DFT results

We ran SevenNet-l3i5 (machine-learned potential) on GeSb2S4 [I-4m2] (at 1 GPa) and found that its volume is 23 Å³ per atom.
We ran r2SCAN on PdPb₂ [I4/mcm, #140] (biaxial ε_∥ = +1.5%, (001) plane) and found that its volume is 24 Å³ per atom. In the lab, unstrained PdPb2 (I4/mcm) shows a volume of 22.95 Å³/atom (diffraction).
We ran PET-OMat-S (machine-learned potential) on Au₃Ag₂Cu₇ [P4̄m2, #115] and found that its volume is 14 Å³ per atom.
We ran PET-OMAD-S (machine-learned potential) on ordered CdSe₀.₇₅S₀.₂₅ [Pm3̄m, #221] and found that its volume is 22 Å³ per atom.
When ScBi₂FeO₆ [R3, #146] (biaxial ε_∥ = -0.5%, (0001) plane) is calculated with CHGNet 0.3.0 (machine-learned potential), the volume is 13 Å³ per atom.
We ran PBE on Ag₃Sb [Pm3̄m, #221] and found that its volume is 20 Å³ per atom. Measurements on Ag3Sb (Pmm2) find a volume of 18.69 Å³/atom (diffraction).
When TiSi₂O₆ [C222, #21] is calculated with LDA, the volume is 15 Å³ per atom.
When mercury(II) phosphide [Pn3̄m, #224] is calculated with LDA, the volume is 24 Å³ per atom.
When dinickel germanide [P6₃/mmc, #194] (pressurized to 10 GPa) is calculated with r2SCAN, the volume is 11 Å³ per atom.
When InGaNSb [Pmc2₁, #26] (uniaxially strained by +2% along [001]) is calculated with r2SCAN, the volume is 21 Å³ per atom.
When Sn₂C [P3m1, #156] is calculated with LDA, the volume is 20 Å³ per atom.
When ordered In₀.₅AlGa₀.₅S₃ [R3, #146] (biaxial ε_∥ = +1.2%, (112̄0) plane) is calculated with PET-MAD-S 1.6+D3(BJ) (machine-learned potential), the volume is 19 Å³ per atom.
When YbC6 [P63/mmc] is calculated with r2SCAN, the volume is 10 Å³ per atom.
When cubic lanthanum aluminate (biaxial ε_∥ = +3%, (111) plane) is calculated with PET-MAD-S 1.6 (machine-learned potential), the volume is 11 Å³ per atom. As measured, unstrained LaAlO3 (Pm-3m) has a volume of 11.11 Å³/atom (diffraction).
We ran PBEsol on YInAlN₃ [P3m1, #156] and found that its volume is 12 Å³ per atom.
When ordered Si₀.₂₅Ge₀.₇₅O₂ [Immm, #71] is calculated with PET-OMat-S (machine-learned potential), the volume is 9 Å³ per atom.
When Pd₂LiBi [P4/mmm, #123] (P4/mmm ordering, 67% unlike pairs) is calculated with PBEsol, the volume is 17 Å³ per atom.
When CSi₃ [P4̄m2, #115] is calculated with r2SCAN, the volume is 15 Å³ per atom.
When L12 Ni₃Au is calculated with EAM (force field), the volume is 12 Å³ per atom.
We ran PBEsol on lisitsynite (KBSi₂O₆) (pressurized to 1.5 GPa) and found that its volume is 12 Å³ per atom. When KBSi2O6 (P212121) at ambient pressure is measured, the volume is 12.23 Å³/atom (diffraction).
We ran PBE on Nb₂CN [P4/mmm, #123] and found that its volume is 11 Å³ per atom.
When VCuI₂F [C2/m, #12] is calculated with PBEsol, the volume is 22 Å³ per atom.
When Cu₃Zn₂Al₅ [Cm, #8] (uniaxially strained by -2.4% along [001]) is calculated with LDA, the volume is 14 Å³ per atom.
We ran LDA on calcium iodide [Pnnm, #58] (uniaxially strained by +0.8% along [010]) and found that its volume is 38 Å³ per atom.